Calculated properties

* CoNiAl (Cm): GGA-PBE calculated band gap 0.0 eV
* molybdenum(IV) selenide (MoSe₂), sheet: HSEsol calculated band gap 1.9 eV
* rhombohedral HfSiC₂ (R3m), +1.5% uniaxial strain along [1-100], other dimensions held: HSE06@PBE calculated band gap 2.0 eV
* SrAuSi3 (I4mm): WC calculated band gap 0.0 eV; vs measured: band gap = 0 eV (a metal, no gap)
* cubic lanthanum platinum bismuthide (LaPtBi) (F4̄3m), on the lattice of LuPtBi: HSE06 calculated band gap 0.8 eV
* rhombohedral ordered Ba₀.₅Sr₀.₅O (R3̄m), -1.5% biaxial strain in the (0001) plane: HSEsol calculated band gap 3.9 eV
* orthorhombic palladium niobium selenide (Pd₃Nb₂Se₈) (Pbam): GGA-PBE calculated band gap 0.5 eV
* NaTlF4 (R-3m): HSE06@PBE calculated band gap 4.7 eV
* rhombohedral gallium zinc indium oxide (GaZnInO₄) (R3m): PBE0 calculated band gap 3.7 eV; vs measured: GaZnInO4 (R-3m): band gap = 3.27 eV (powder, optical gap)
* BiNbO4 (Cmmm): HSE06 calculated band gap 2.2 eV; vs measured: BiNbO4 (phase not stated): band gap = 3.5 eV
* B20 ruthenium monosilicide: GW (G0W0@PBE) (remark: doubtful: the step to a band edge, which was taken from another method's bands, may not hold here) calculated band gap 0.3 eV; vs measured: band gap = 0.31 eV (activated resistivity)
* monoclinic ordered CdScAl₀.₅Ga₀.₅O₄ (Pm), on the lattice of Mg2Sc2AlGaO8: GGA-PBEsol calculated band gap 2.5 eV